When BaFeN2 (space group C2/c) (temperature: 300) is calculated with Boltzmann equation in PET-OMat, on a structure that the potential relaxed and DFT didn't, the average lattice thermal conductivity at room temperature from the Boltzmann transport equation with a machine-learned potential is 3.62 W/m·K, the MLIP-BTE lattice thermal conductivity κL in the best-conducting direction at room temperature is 8.14 W/m·K, the κL along the lowest-κ direction at room temperature (MLIP, BTE) is 1.13 W/m·K, the highest-to-lowest directional ratio of lattice thermal conductivity κl at room temperature obtained by solving the BTE with a machine learning potential (MLP) is 7.23, the average isotopically pure lattice thermal conductivity at room temperature (BTE, machine-learning potential) is 3.63 W/m·K and the phonon ⟨Γ/ω⟩ at room temperature (MLIP, BTE) is 3.31 %.
We ran Boltzmann equation in PET-MAD, on a structure that the potential relaxed and DFT didn't on BiLa3MgO13Si3 (space group P2_1) (temperature: 300) and found that its average lattice thermal conductivity at room temperature from the Boltzmann transport equation with a machine-learned potential is 1.12 W/m·K, its MLIP-BTE lattice thermal conductivity κL in the best-conducting direction at room temperature is 1.18 W/m·K, its κL along the lowest-κ direction at room temperature (MLIP, BTE) is 1.04 W/m·K, its highest-to-lowest directional ratio of lattice thermal conductivity κl at room temperature obtained by solving the BTE with a machine learning potential (MLP) is 1.13, its average isotopically pure lattice thermal conductivity at room temperature (BTE, machine-learning potential) is 1.13 W/m·K and its phonon ⟨Γ/ω⟩ at room temperature (MLIP, BTE) is 4.79 %.
When GeK4Te4 (space group P-43n) (temperature: 300) is calculated with Boltzmann equation in PET-MAD, on a structure that the potential relaxed and DFT didn't, the average lattice thermal conductivity at room temperature from the Boltzmann transport equation with a machine-learned potential is 0.45 W/m·K, the MLIP-BTE lattice thermal conductivity κL in the best-conducting direction at room temperature is 0.45 W/m·K, the κL along the lowest-κ direction at room temperature (MLIP, BTE) is 0.45 W/m·K, the highest-to-lowest directional ratio of lattice thermal conductivity κl at room temperature obtained by solving the BTE with a machine learning potential (MLP) is 1.00, the average isotopically pure lattice thermal conductivity at room temperature (BTE, machine-learning potential) is 0.45 W/m·K and the phonon ⟨Γ/ω⟩ at room temperature (MLIP, BTE) is 4.86 %.
We ran Boltzmann equation in PET-MAD, on a structure that the potential relaxed and DFT didn't on Ag2Ga2Te5Zn (space group C2) (temperature: 300) and found that its average lattice thermal conductivity at room temperature from the Boltzmann transport equation with a machine-learned potential is 2.37 W/m·K, its MLIP-BTE lattice thermal conductivity κL in the best-conducting direction at room temperature is 2.65 W/m·K, its κL along the lowest-κ direction at room temperature (MLIP, BTE) is 2.13 W/m·K, its highest-to-lowest directional ratio of lattice thermal conductivity κl at room temperature obtained by solving the BTE with a machine learning potential (MLP) is 1.24, its average isotopically pure lattice thermal conductivity at room temperature (BTE, machine-learning potential) is 2.39 W/m·K and its phonon ⟨Γ/ω⟩ at room temperature (MLIP, BTE) is 2.35 %.
We ran Boltzmann equation in PET-MAD, on a structure that the potential relaxed and DFT didn't on Hg3Rb2S2Se2 (space group Pbcn) (temperature: 300) and found that its average lattice thermal conductivity at room temperature from the Boltzmann transport equation with a machine-learned potential is 0.39 W/m·K, its MLIP-BTE lattice thermal conductivity κL in the best-conducting direction at room temperature is 0.45 W/m·K, its κL along the lowest-κ direction at room temperature (MLIP, BTE) is 0.32 W/m·K, its highest-to-lowest directional ratio of lattice thermal conductivity κl at room temperature obtained by solving the BTE with a machine learning potential (MLP) is 1.40, its average isotopically pure lattice thermal conductivity at room temperature (BTE, machine-learning potential) is 0.40 W/m·K and its phonon ⟨Γ/ω⟩ at room temperature (MLIP, BTE) is 6.46 %.
When AsCdP (space group I2_12_12_1) (temperature: 300) is calculated with Boltzmann equation in PET-MAD, on a structure that the potential relaxed and DFT didn't, the average lattice thermal conductivity at room temperature from the Boltzmann transport equation with a machine-learned potential is 3.61 W/m·K, the MLIP-BTE lattice thermal conductivity κL in the best-conducting direction at room temperature is 4.86 W/m·K, the κL along the lowest-κ direction at room temperature (MLIP, BTE) is 2.75 W/m·K, the highest-to-lowest directional ratio of lattice thermal conductivity κl at room temperature obtained by solving the BTE with a machine learning potential (MLP) is 1.77, the average isotopically pure lattice thermal conductivity at room temperature (BTE, machine-learning potential) is 3.64 W/m·K and the phonon ⟨Γ/ω⟩ at room temperature (MLIP, BTE) is 1.61 %.
When Al2GeO5 (space group Pnma) (temperature: 300) is calculated with Boltzmann equation in PET-MAD, on a structure that the potential relaxed and DFT didn't, the average lattice thermal conductivity at room temperature from the Boltzmann transport equation with a machine-learned potential is 10.60 W/m·K, the average isotopically pure lattice thermal conductivity at room temperature (BTE, machine-learning potential) is 10.70 W/m·K, the phonon ⟨Γ/ω⟩ at room temperature (MLIP, BTE) is 1.40 %, the wave-like tunneling fraction of κL at room temperature from the Boltzmann transport equation with a machine learning potential is 5.63 %, the proportion of heat-carrying phonon scattering due to 4-phonon interactions at room temperature (Peierls-Boltzmann equation, machine-learning force field) is 12.7 % and the phonon mean free path at 50% cumulative lattice thermal conductivity at room temperature (BTE, machine-learning potential) is 48.4 nm.
We ran Boltzmann equation in PET-OMat, on a structure that the potential relaxed and DFT didn't on magnesium monoxide (space group Fm-3m) (temperature: 300, grain: 20) and found that its average lattice thermal conductivity at room temperature from the Boltzmann transport equation with a machine-learned potential is 44.43 W/m·K, its MLIP-BTE lattice thermal conductivity κL in the best-conducting direction at room temperature is 44.43 W/m·K, its κL along the lowest-κ direction at room temperature (MLIP, BTE) is 44.43 W/m·K, its highest-to-lowest directional ratio of lattice thermal conductivity κl at room temperature obtained by solving the BTE with a machine learning potential (MLP) is 1.00, its average isotopically pure lattice thermal conductivity at room temperature (BTE, machine-learning potential) is 49.02 W/m·K and its phonon ⟨Γ/ω⟩ at room temperature (MLIP, BTE) is 0.94 %. As measured, it has a thermal conductivity of 52 W/(m K) (300 K, handbook value).
We ran Boltzmann equation in PET-MAD, on a structure that the potential relaxed and DFT didn't on Cs4SiTe4 (space group P-43n) (temperature: 300) and found that its average lattice thermal conductivity at room temperature from the Boltzmann transport equation with a machine-learned potential is 0.46 W/m·K, its MLIP-BTE lattice thermal conductivity κL in the best-conducting direction at room temperature is 0.46 W/m·K, its κL along the lowest-κ direction at room temperature (MLIP, BTE) is 0.46 W/m·K, its highest-to-lowest directional ratio of lattice thermal conductivity κl at room temperature obtained by solving the BTE with a machine learning potential (MLP) is 1.00, its average isotopically pure lattice thermal conductivity at room temperature (BTE, machine-learning potential) is 0.47 W/m·K and its phonon ⟨Γ/ω⟩ at room temperature (MLIP, BTE) is 3.30 %.
When anhydrous beryllium sulfate (space group I-4) (temperature: 300) is calculated with Boltzmann equation in PET-MAD, on a structure that the potential relaxed and DFT didn't, the average lattice thermal conductivity at room temperature from the Boltzmann transport equation with a machine-learned potential is 14.77 W/m·K, the MLIP-BTE lattice thermal conductivity κL in the best-conducting direction at room temperature is 15.52 W/m·K, the κL along the lowest-κ direction at room temperature (MLIP, BTE) is 13.28 W/m·K, the highest-to-lowest directional ratio of lattice thermal conductivity κl at room temperature obtained by solving the BTE with a machine learning potential (MLP) is 1.17, the average isotopically pure lattice thermal conductivity at room temperature (BTE, machine-learning potential) is 14.81 W/m·K and the phonon ⟨Γ/ω⟩ at room temperature (MLIP, BTE) is 1.28 %.
We ran Boltzmann equation in PET-MAD, on a structure that the potential relaxed and DFT didn't on Ge2O6Ti (space group P4_2/mnm) (temperature: 300) and found that its average lattice thermal conductivity at room temperature from the Boltzmann transport equation with a machine-learned potential is 19.82 W/m·K, its MLIP-BTE lattice thermal conductivity κL in the best-conducting direction at room temperature is 23.85 W/m·K, its κL along the lowest-κ direction at room temperature (MLIP, BTE) is 17.81 W/m·K, its highest-to-lowest directional ratio of lattice thermal conductivity κl at room temperature obtained by solving the BTE with a machine learning potential (MLP) is 1.34, its average isotopically pure lattice thermal conductivity at room temperature (BTE, machine-learning potential) is 20.23 W/m·K and its phonon ⟨Γ/ω⟩ at room temperature (MLIP, BTE) is 1.52 %.
We ran Boltzmann equation in PET-MAD, on a structure that the potential relaxed and DFT didn't on B2Ge2HfLu2O12 (space group R-3) (temperature: 300) and found that its average lattice thermal conductivity at room temperature from the Boltzmann transport equation with a machine-learned potential is 7.14 W/m·K, its MLIP-BTE lattice thermal conductivity κL in the best-conducting direction at room temperature is 8.38 W/m·K, its κL along the lowest-κ direction at room temperature (MLIP, BTE) is 4.67 W/m·K, its highest-to-lowest directional ratio of lattice thermal conductivity κl at room temperature obtained by solving the BTE with a machine learning potential (MLP) is 1.80, its average isotopically pure lattice thermal conductivity at room temperature (BTE, machine-learning potential) is 7.22 W/m·K and its phonon ⟨Γ/ω⟩ at room temperature (MLIP, BTE) is 1.25 %.
When Al2MgTe4 (space group P-3m1) (temperature: 300) is calculated with Boltzmann equation in PET-OMAD, on a structure that the potential relaxed and DFT didn't, the average lattice thermal conductivity at room temperature from the Boltzmann transport equation with a machine-learned potential is 4.10 W/m·K, the MLIP-BTE lattice thermal conductivity κL in the best-conducting direction at room temperature is 5.87 W/m·K, the κL along the lowest-κ direction at room temperature (MLIP, BTE) is 0.57 W/m·K, the highest-to-lowest directional ratio of lattice thermal conductivity κl at room temperature obtained by solving the BTE with a machine learning potential (MLP) is 10.26, the average isotopically pure lattice thermal conductivity at room temperature (BTE, machine-learning potential) is 4.22 W/m·K and the phonon ⟨Γ/ω⟩ at room temperature (MLIP, BTE) is 1.71 %.
We ran Boltzmann equation in PET-MAD, on a structure that the potential relaxed and DFT didn't on BN (space group P63mc) (temperature: 300, grain: 20) and found that its average lattice thermal conductivity at room temperature from the Boltzmann transport equation with a machine-learned potential is 83.26 W/m·K, its MLIP-BTE lattice thermal conductivity κL in the best-conducting direction at room temperature is 156.73 W/m·K, its κL along the lowest-κ direction at room temperature (MLIP, BTE) is 46.53 W/m·K, its highest-to-lowest directional ratio of lattice thermal conductivity κl at room temperature obtained by solving the BTE with a machine learning potential (MLP) is 3.37, its average isotopically pure lattice thermal conductivity at room temperature (BTE, machine-learning potential) is 88.68 W/m·K and its phonon ⟨Γ/ω⟩ at room temperature (MLIP, BTE) is 0.27 %. Experimentally, BN (phase not stated) has a thermal conductivity of 60 W/(m K) (ceramic, 298 to 373 K).
We ran Boltzmann equation in PET-MAD, on a structure that the potential relaxed and DFT didn't on CuZnGaP2 (space group P-4m2) (temperature: 300) and found that its average lattice thermal conductivity at room temperature from the Boltzmann transport equation with a machine-learned potential is 2.44 W/m·K, its MLIP-BTE lattice thermal conductivity κL in the best-conducting direction at room temperature is 2.56 W/m·K, its κL along the lowest-κ direction at room temperature (MLIP, BTE) is 2.18 W/m·K, its highest-to-lowest directional ratio of lattice thermal conductivity κl at room temperature obtained by solving the BTE with a machine learning potential (MLP) is 1.17, its average isotopically pure lattice thermal conductivity at room temperature (BTE, machine-learning potential) is 2.45 W/m·K and its phonon ⟨Γ/ω⟩ at room temperature (MLIP, BTE) is 3.33 %.
We ran Boltzmann equation in PET-MAD, on a structure that the potential relaxed and DFT didn't on orthorhombic zinc germanium dinitride (temperature: 300) and found that its average lattice thermal conductivity at room temperature from the Boltzmann transport equation with a machine-learned potential is 67.48 W/m·K, its MLIP-BTE lattice thermal conductivity κL in the best-conducting direction at room temperature is 70.78 W/m·K, its κL along the lowest-κ direction at room temperature (MLIP, BTE) is 63.97 W/m·K, its highest-to-lowest directional ratio of lattice thermal conductivity κl at room temperature obtained by solving the BTE with a machine learning potential (MLP) is 1.11, its average isotopically pure lattice thermal conductivity at room temperature (BTE, machine-learning potential) is 73.67 W/m·K and its phonon ⟨Γ/ω⟩ at room temperature (MLIP, BTE) is 0.70 %.
When indium(II) sulfide (space group Pnnm) (temperature: 300) is calculated with Boltzmann equation in PET-MAD, on a structure that the potential relaxed and DFT didn't, the average lattice thermal conductivity at room temperature from the Boltzmann transport equation with a machine-learned potential is 7.03 W/m·K, the MLIP-BTE lattice thermal conductivity κL in the best-conducting direction at room temperature is 10.44 W/m·K, the κL along the lowest-κ direction at room temperature (MLIP, BTE) is 3.55 W/m·K, the highest-to-lowest directional ratio of lattice thermal conductivity κl at room temperature obtained by solving the BTE with a machine learning potential (MLP) is 2.94, the average isotopically pure lattice thermal conductivity at room temperature (BTE, machine-learning potential) is 7.05 W/m·K and the phonon ⟨Γ/ω⟩ at room temperature (MLIP, BTE) is 1.47 %.
When BiHfMnO5 (space group Pbam) (temperature: 300) is calculated with Boltzmann equation in PET-OMat, on a structure that the potential relaxed and DFT didn't, the average lattice thermal conductivity at room temperature from the Boltzmann transport equation with a machine-learned potential is 1.27 W/m·K, the MLIP-BTE lattice thermal conductivity κL in the best-conducting direction at room temperature is 1.36 W/m·K, the κL along the lowest-κ direction at room temperature (MLIP, BTE) is 1.10 W/m·K, the highest-to-lowest directional ratio of lattice thermal conductivity κl at room temperature obtained by solving the BTE with a machine learning potential (MLP) is 1.23, the average isotopically pure lattice thermal conductivity at room temperature (BTE, machine-learning potential) is 1.27 W/m·K and the phonon ⟨Γ/ω⟩ at room temperature (MLIP, BTE) is 6.84 %.
We ran Boltzmann equation in PET-MAD, on a structure that the potential relaxed and DFT didn't on B4BaLa2O12Th (space group P-1) (temperature: 300) and found that its average lattice thermal conductivity at room temperature from the Boltzmann transport equation with a machine-learned potential is 1.14 W/m·K, its MLIP-BTE lattice thermal conductivity κL in the best-conducting direction at room temperature is 1.36 W/m·K, its κL along the lowest-κ direction at room temperature (MLIP, BTE) is 0.88 W/m·K, its highest-to-lowest directional ratio of lattice thermal conductivity κl at room temperature obtained by solving the BTE with a machine learning potential (MLP) is 1.55, its average isotopically pure lattice thermal conductivity at room temperature (BTE, machine-learning potential) is 1.15 W/m·K and its phonon ⟨Γ/ω⟩ at room temperature (MLIP, BTE) is 4.37 %.
When normal spinel magnesium aluminium oxide (temperature: 300, grain: 20) is calculated with Boltzmann equation in PET-MAD, on a structure that the potential relaxed and DFT didn't, the average lattice thermal conductivity at room temperature from the Boltzmann transport equation with a machine-learned potential is 33.64 W/m·K, the MLIP-BTE lattice thermal conductivity κL in the best-conducting direction at room temperature is 33.64 W/m·K, the κL along the lowest-κ direction at room temperature (MLIP, BTE) is 33.64 W/m·K, the highest-to-lowest directional ratio of lattice thermal conductivity κl at room temperature obtained by solving the BTE with a machine learning potential (MLP) is 1.00, the average isotopically pure lattice thermal conductivity at room temperature (BTE, machine-learning potential) is 34.09 W/m·K and the phonon ⟨Γ/ω⟩ at room temperature (MLIP, BTE) is 0.79 %. In experiments on it, the thermal conductivity is 15.1 W/(m K) (spinel, ceramic).
We ran Boltzmann equation in PET-MAD, on a structure that the potential relaxed and DFT didn't on calcium metavanadate (space group P4/nbm) (temperature: 300) and found that its average lattice thermal conductivity at room temperature from the Boltzmann transport equation with a machine-learned potential is 1.81 W/m·K, its MLIP-BTE lattice thermal conductivity κL in the best-conducting direction at room temperature is 2.17 W/m·K, its κL along the lowest-κ direction at room temperature (MLIP, BTE) is 1.63 W/m·K, its highest-to-lowest directional ratio of lattice thermal conductivity κl at room temperature obtained by solving the BTE with a machine learning potential (MLP) is 1.33, its average isotopically pure lattice thermal conductivity at room temperature (BTE, machine-learning potential) is 1.81 W/m·K and its phonon ⟨Γ/ω⟩ at room temperature (MLIP, BTE) is 3.44 %.
When Ba3Si4S (space group I4/mcm) (temperature: 300) is calculated with Boltzmann equation in PET-MAD, on a structure that the potential relaxed and DFT didn't, the average lattice thermal conductivity at room temperature from the Boltzmann transport equation with a machine-learned potential is 1.86 W/m·K, the MLIP-BTE lattice thermal conductivity κL in the best-conducting direction at room temperature is 1.93 W/m·K, the κL along the lowest-κ direction at room temperature (MLIP, BTE) is 1.83 W/m·K, the highest-to-lowest directional ratio of lattice thermal conductivity κl at room temperature obtained by solving the BTE with a machine learning potential (MLP) is 1.06, the average isotopically pure lattice thermal conductivity at room temperature (BTE, machine-learning potential) is 1.88 W/m·K and the phonon ⟨Γ/ω⟩ at room temperature (MLIP, BTE) is 2.39 %.
We ran Boltzmann equation in PET-OMat, on a structure that the potential relaxed and DFT didn't on Ni4O5V (space group I4/m) (temperature: 300) (remark: without scattering by spins) and found that its average lattice thermal conductivity at room temperature from the Boltzmann transport equation with a machine-learned potential is 11.07 W/m·K, its MLIP-BTE lattice thermal conductivity κL in the best-conducting direction at room temperature is 11.16 W/m·K, its κL along the lowest-κ direction at room temperature (MLIP, BTE) is 10.90 W/m·K, its highest-to-lowest directional ratio of lattice thermal conductivity κl at room temperature obtained by solving the BTE with a machine learning potential (MLP) is 1.02, its average isotopically pure lattice thermal conductivity at room temperature (BTE, machine-learning potential) is 11.20 W/m·K and its lattice thermal conductivity κa at room temperature (Boltzmann transport, ML potential) is 11.16 W/m·K.
When Br2FSc (space group Immm) (temperature: 300) is calculated with Boltzmann equation in PET-MAD, on a structure that the potential relaxed and DFT didn't, the average lattice thermal conductivity at room temperature from the Boltzmann transport equation with a machine-learned potential is 6.08 W/m·K, the MLIP-BTE lattice thermal conductivity κL in the best-conducting direction at room temperature is 9.65 W/m·K, the κL along the lowest-κ direction at room temperature (MLIP, BTE) is 0.29 W/m·K, the highest-to-lowest directional ratio of lattice thermal conductivity κl at room temperature obtained by solving the BTE with a machine learning potential (MLP) is 33.48, the average isotopically pure lattice thermal conductivity at room temperature (BTE, machine-learning potential) is 6.10 W/m·K and the phonon ⟨Γ/ω⟩ at room temperature (MLIP, BTE) is 3.20 %.
We ran Boltzmann equation in PET-OMat, on a structure that the potential relaxed and DFT didn't on Bi4Ni2O9 (space group P2_1/c) (temperature: 300) and found that its average lattice thermal conductivity at room temperature from the Boltzmann transport equation with a machine-learned potential is 0.91 W/m·K, its average isotopically pure lattice thermal conductivity at room temperature (BTE, machine-learning potential) is 0.91 W/m·K, its phonon ⟨Γ/ω⟩ at room temperature (MLIP, BTE) is 6.81 %, its wave-like tunneling fraction of κL at room temperature from the Boltzmann transport equation with a machine learning potential is 57.89 %, its proportion of heat-carrying phonon scattering due to 4-phonon interactions at room temperature (Peierls-Boltzmann equation, machine-learning force field) is 15.1 % and its phonon mean free path at 50% cumulative lattice thermal conductivity at room temperature (BTE, machine-learning potential) is 8.5 nm.
When Bi2Cs4Mg (space group P2_1/c) (temperature: 300) is calculated with Boltzmann equation in PET-MAD, on a structure that the potential relaxed and DFT didn't, the average lattice thermal conductivity at room temperature from the Boltzmann transport equation with a machine-learned potential is 0.28 W/m·K, the MLIP-BTE lattice thermal conductivity κL in the best-conducting direction at room temperature is 0.30 W/m·K, the κL along the lowest-κ direction at room temperature (MLIP, BTE) is 0.25 W/m·K, the highest-to-lowest directional ratio of lattice thermal conductivity κl at room temperature obtained by solving the BTE with a machine learning potential (MLP) is 1.19, the average isotopically pure lattice thermal conductivity at room temperature (BTE, machine-learning potential) is 0.28 W/m·K and the phonon ⟨Γ/ω⟩ at room temperature (MLIP, BTE) is 7.00 %.
When Hf2N4Si (space group Fd-3m) (temperature: 300) is calculated with Boltzmann equation in PET-MAD, on a structure that the potential relaxed and DFT didn't, the average lattice thermal conductivity at room temperature from the Boltzmann transport equation with a machine-learned potential is 24.32 W/m·K, the MLIP-BTE lattice thermal conductivity κL in the best-conducting direction at room temperature is 24.32 W/m·K, the κL along the lowest-κ direction at room temperature (MLIP, BTE) is 24.32 W/m·K, the highest-to-lowest directional ratio of lattice thermal conductivity κl at room temperature obtained by solving the BTE with a machine learning potential (MLP) is 1.00, the average isotopically pure lattice thermal conductivity at room temperature (BTE, machine-learning potential) is 24.62 W/m·K and the phonon ⟨Γ/ω⟩ at room temperature (MLIP, BTE) is 1.18 %.
We ran Boltzmann equation in PET-MAD, on a structure that the potential relaxed and DFT didn't on BaLaSbTe (space group P4/mmm) (temperature: 300) and found that its average lattice thermal conductivity at room temperature from the Boltzmann transport equation with a machine-learned potential is 4.77 W/m·K, its MLIP-BTE lattice thermal conductivity κL in the best-conducting direction at room temperature is 5.29 W/m·K, its κL along the lowest-κ direction at room temperature (MLIP, BTE) is 3.73 W/m·K, its highest-to-lowest directional ratio of lattice thermal conductivity κl at room temperature obtained by solving the BTE with a machine learning potential (MLP) is 1.42, its average isotopically pure lattice thermal conductivity at room temperature (BTE, machine-learning potential) is 4.81 W/m·K and its phonon ⟨Γ/ω⟩ at room temperature (MLIP, BTE) is 2.60 %.
We ran Boltzmann equation in PET-MAD, on a structure that the potential relaxed and DFT didn't on aluminum orthoarsenate (space group Cmmm) (temperature: 300, grain: 20) and found that its average lattice thermal conductivity at room temperature from the Boltzmann transport equation with a machine-learned potential is 45.19 W/m·K, its MLIP-BTE lattice thermal conductivity κL in the best-conducting direction at room temperature is 63.06 W/m·K, its κL along the lowest-κ direction at room temperature (MLIP, BTE) is 24.57 W/m·K, its highest-to-lowest directional ratio of lattice thermal conductivity κl at room temperature obtained by solving the BTE with a machine learning potential (MLP) is 2.57, its average isotopically pure lattice thermal conductivity at room temperature (BTE, machine-learning potential) is 45.29 W/m·K and its phonon ⟨Γ/ω⟩ at room temperature (MLIP, BTE) is 0.83 %.
When Ag2GeO3 (space group P212121) (temperature: 300) is calculated with Boltzmann equation in PET-MAD, on a structure that the potential relaxed and DFT didn't, the average lattice thermal conductivity at room temperature from the Boltzmann transport equation with a machine-learned potential is 1.35 W/m·K, the MLIP-BTE lattice thermal conductivity κL in the best-conducting direction at room temperature is 1.55 W/m·K, the κL along the lowest-κ direction at room temperature (MLIP, BTE) is 1.18 W/m·K, the highest-to-lowest directional ratio of lattice thermal conductivity κl at room temperature obtained by solving the BTE with a machine learning potential (MLP) is 1.31, the average isotopically pure lattice thermal conductivity at room temperature (BTE, machine-learning potential) is 1.35 W/m·K and the phonon ⟨Γ/ω⟩ at room temperature (MLIP, BTE) is 4.41 %.
We ran Boltzmann equation in PET-MAD, on a structure that the potential relaxed and DFT didn't on Ba3Lu4O9 (space group R3) (temperature: 300) and found that its average lattice thermal conductivity at room temperature from the Boltzmann transport equation with a machine-learned potential is 1.57 W/m·K, its MLIP-BTE lattice thermal conductivity κL in the best-conducting direction at room temperature is 1.73 W/m·K, its κL along the lowest-κ direction at room temperature (MLIP, BTE) is 1.49 W/m·K, its highest-to-lowest directional ratio of lattice thermal conductivity κl at room temperature obtained by solving the BTE with a machine learning potential (MLP) is 1.16, its average isotopically pure lattice thermal conductivity at room temperature (BTE, machine-learning potential) is 1.57 W/m·K and its phonon ⟨Γ/ω⟩ at room temperature (MLIP, BTE) is 5.18 %.
When Ag4NiO6Pb (space group P3) (temperature: 300) is calculated with Boltzmann equation in PET-MAD, on a structure that the potential relaxed and DFT didn't, the average lattice thermal conductivity at room temperature from the Boltzmann transport equation with a machine-learned potential is 1.49 W/m·K, the MLIP-BTE lattice thermal conductivity κL in the best-conducting direction at room temperature is 2.08 W/m·K, the κL along the lowest-κ direction at room temperature (MLIP, BTE) is 1.19 W/m·K, the highest-to-lowest directional ratio of lattice thermal conductivity κl at room temperature obtained by solving the BTE with a machine learning potential (MLP) is 1.75, the average isotopically pure lattice thermal conductivity at room temperature (BTE, machine-learning potential) is 1.49 W/m·K and the phonon ⟨Γ/ω⟩ at room temperature (MLIP, BTE) is 4.09 %.